Simulation summary

Boltzmann equation in r2SCAN+rVV10 predicts that SrPb4Se5 [I4/m] (temperature: 300) has a κl,avg (300 K, phonon BTE, r2SCAN) of 1.27 W/mK, a lowest directional κL at 300 K (r2SCAN, phonon BTE) of 1.18 W/mK, a lattice thermal conductivity anisotropy ratio κ_max/κ_min at 300 K (BTE, r2SCAN) of 1.21, a ⟨Γ/ω⟩ (phonon BTE, r2SCAN, 300 K) of 7.28 % and a ratio of coherence conductivity κc to total lattice thermal conductivity κL at 300 K (BTE with the r2SCAN functional) of 21.60 %.
PBEsol predicts that La1 Lu3 O14 Ti4 [R32] has an E_form of -3.37 eV atom⁻¹.
r2SCAN gives As1 Ge2 P3 Zn2 [C2] a r2SCAN-BTE phonon thermal conductivity at 300 K, maximised over all directions of 30.85 W/mK.
r2SCANh gives Bi4 La2 O9 [C2] an electronic dielectric constant of 5.18, a lowest optical phonon frequency at Γ of 60 cm⁻¹ and a highest zone-centre vibrational frequency including the LO shift of 618 cm⁻¹.
HSE06 predicts that cubic dimagnesium stannide has a computed smallest direct band-gap energy Eg,dir of 2.05 eV. In experiments on Mg2Sn (Fm-3m), the smallest direct gap is 1.2 eV.
r2SCAN gives ZrTaPt2Zn2 [Pmmn] an incompressibility of 181 GPa.
r2SCAN+U gives Er1 Ru2 Zr1 [Fm-3m] a ρ of 10.60 g/cm3 and a DOS at EF of 0.38 per eV per atom.
r2SCAN predicts that the (102) surface plane of Cu1 F1 S1 Sr1 [P4/nmm] has a surface energy σ of 0.55 J/m2.
HSE06 predicts that Bi1 H1 Sr1 Zn1 [P3m1] has a V/N of 22.6 Å³/atom.
r2SCAN+rVV10 gives (SF3)(BF4) [P21/m] a V/N of 13.8 Å³/atom. In experiments on (SF3)(BF4) (Pnma), the volume is 13.77 Å³/atom (diffraction).
r2SCAN gives Al1 Co2 Fe3 [P-3m1] a V/N of 11.6 Å³/atom.
Boltzmann equation in PET-MAD, on a structure that the potential relaxed and DFT didn't predicts that Cs1 Cu1 O2 [Cmcm] (temperature: 300) has an average κL at 300 K (MLIP, BTE) of 3.40 W/mK, a lattice thermal conductivity (LTC) along the highest-LTC direction, MLFF-based BTE, 300 K of 8.96 W/mK, a lattice thermal conductivity along the least conductive direction at 300 K (BTE, machine-learned potential) of 0.57 W/mK, a max-to-min anisotropy ratio of the phonon thermal conductivity at 300 K from BTE calculations with a machine-learned force field of 15.82, an isotropic average of κl at 300 K in the absence of isotopic disorder (MLFF-based Boltzmann transport calculation) of 3.50 W/mK and a MLIP-predicted mean relative line width of the phonon modes at 300 K from the Peierls-Boltzmann equation of 6.30 %.
r2SCAN predicts that the (211) surface of GdMnNi2Cu2 [Imm2] has a surface energy σ of 1.64 J/m2.
r2SCAN gives the (123) surface plane of Ag1 Au1 Cd1 Ge1 Te4 [I-4] a surface energy σ of 0.30 J/m2.
r2SCAN predicts that Ba4 Ir1 O6 [R-3c] has a modulus of rigidity (G) of 38 GPa and a modulus of elasticity of 99 GPa.
G0W0 with spin-orbit coupling predicts that TaON [C2/m] has a computed band gap of 3.49 eV. In the lab, TaON (C2/m) shows a band gap of 2.03 eV (powder, optical).
Boltzmann equation in PET-MAD, on a structure that the potential relaxed and DFT didn't predicts that Cu2HgO2 [P41212] (temperature: 300) has an average κL at 300 K (MLIP, BTE) of 1.72 W/mK, a lattice thermal conductivity (LTC) along the highest-LTC direction, MLFF-based BTE, 300 K of 2.36 W/mK, a lattice thermal conductivity along the least conductive direction at 300 K (BTE, machine-learned potential) of 1.40 W/mK, a max-to-min anisotropy ratio of the phonon thermal conductivity at 300 K from BTE calculations with a machine-learned force field of 1.68, an isotropic average of κl at 300 K in the absence of isotopic disorder (MLFF-based Boltzmann transport calculation) of 1.73 W/mK and a MLIP-predicted mean relative line width of the phonon modes at 300 K from the Peierls-Boltzmann equation of 3.07 %.
r2SCAN+rVV10 gives the (0001) surface plane of Li4 Mg1 Te3 [R-3m] a surface energy σ of 0.37 J/m2.
r2SCAN gives Mg2AlNbO6 [R3] an incompressibility of 176 GPa.
r2SCAN predicts that Hf1 O4 Sr2 [P42/ncm] has a static k value of 20.1.
strained cells' levels (r2SCAN, without spin-orbit coupling) predicts that dicalcium plumbide [Pnma] (temperature: 600, bands: hse06, carriers: electrons, doping: 19) has an electron deformation potential of 1.8 eV.
r2SCAN predicts that Mn1 Re1 V2 [P4/mmm] has an E_form of -0.30 eV atom⁻¹.
r2SCAN with independent particles and G0W0's gap, at 589 nm predicts that Sn23O44 [P2/m] (gap: G0W0, wavelength: 589, thickness: 500) has an index of refraction at λ = 589 nm (if hν is below the direct bandgap) of 1.95 and a double refraction at 589 nm (if that is longer than the direct-gap wavelength) of 0.134.
Boltzmann equation in PET-OMat, on a structure that the potential relaxed and DFT didn't, with V's mass set to 24.3 gives MgVO2 [P4/mmm] (temperature: 300, mass of: V, mass: 24.3) a MLIP-BTE ⟨κl⟩ at 300 K with one element assigned a different mass of 30.01 W/mK, a largest principal value of the MLIP-BTE lattice thermal conductivity tensor at 300 K after mass substitution on one element of 31.91 W/mK, a lowest directional κL at 300 K from the phonon Boltzmann transport equation using a machine-learning interatomic potential, with one element's mass modified of 26.20 W/mK, a ratio of κph along the most conductive direction to that along the least conductive at 300 K with one element assigned a different mass (Boltzmann transport, ML force field) of 1.22, a mean lattice thermal conductivity κl at 300 K from Boltzmann transport using an ML potential, with all elements monoisotopic and one assigned a different mass of 31.35 W/mK and a mean relative phonon linewidth at 300 K (BTE, machine-learning potential, one element's mass changed) of 1.04 %.
r2SCAN gives Be1 Ge4 Ni11 [I41/amd] a pressure derivative of the highest zone-centre vibrational frequency of 3.84 cm⁻¹ per GPa, a mode Grüneisen parameter γi for the highest zone-centre optical mode of 2.06, a pressure coefficient of the highest-frequency Raman mode of 3.84 cm⁻¹ per GPa, a minimum Grüneisen parameter of zone-center modes above 50 cm⁻¹ of 1.60, a bulk modulus K under hydrostatic loading of 209 GPa and a highest zone-centre vibrational wavenumber excluding the longitudinal-optical (LO) shift of 389 cm⁻¹.
r2SCAN gives Mn2 Si1 [P-62m] an E_form of -0.32 eV atom⁻¹.
r2SCAN+U gives silver vanadium trioxide [R3c] a ρ of 6.14 g/cm3 and a formation energy with respect to competing phases of 93 meV/atom. In experiments on AgVO3 (orthorhombic), the density is 5200 kg/m³.
Boltzmann transport at a constant relaxation time (r2SCAN's bands fitted to HSE06's, with spin-orbit coupling) predicts that Bi1 La2 O2 [Cmce] (temperature: 300, bands: hse06, doping: 20) has an n-type Seebeck coefficient S (CRTA, n = 10²⁰ cm⁻³, T = 300 K) of -202 μV/K, an inertial (conductivity) effective mass at 300 K with 10²⁰ electrons/cm³ of 0.50 m₀, a complexity factor Nv*K* at an electron doping level of 10²⁰ cm⁻³ and T = 300 K of 8.6, a power factor S²σ at optimal electron doping at 300 K for a relaxation time of 10 fs of 23.8 μW/(cm K²), a (S²σ)_max for electron doping along the highest-PF axis (CRTA, τ = 10 fs, T = 300 K) of 38.1 μW/(cm K²) and an n-type power factor anisotropy at 300 K (best-axis peak over worst-axis value at the same doping) of 22.5.
r2SCAN gives N5 Ti4 W1 [I4/m] a computed band gap of 0.00 eV.
r2SCAN predicts that Pa2TlC [R-3m] has an E_form of -0.29 eV atom⁻¹.
r2SCAN gives Bi1 Li1 Na1 Tl1 [P4/nmm] an incompressibility of 27 GPa.
r2SCAN gives the (011) surface plane of Al1 F6 N1 O1 Zn1 [Pnma] a surface energy σ of 0.47 J/m2.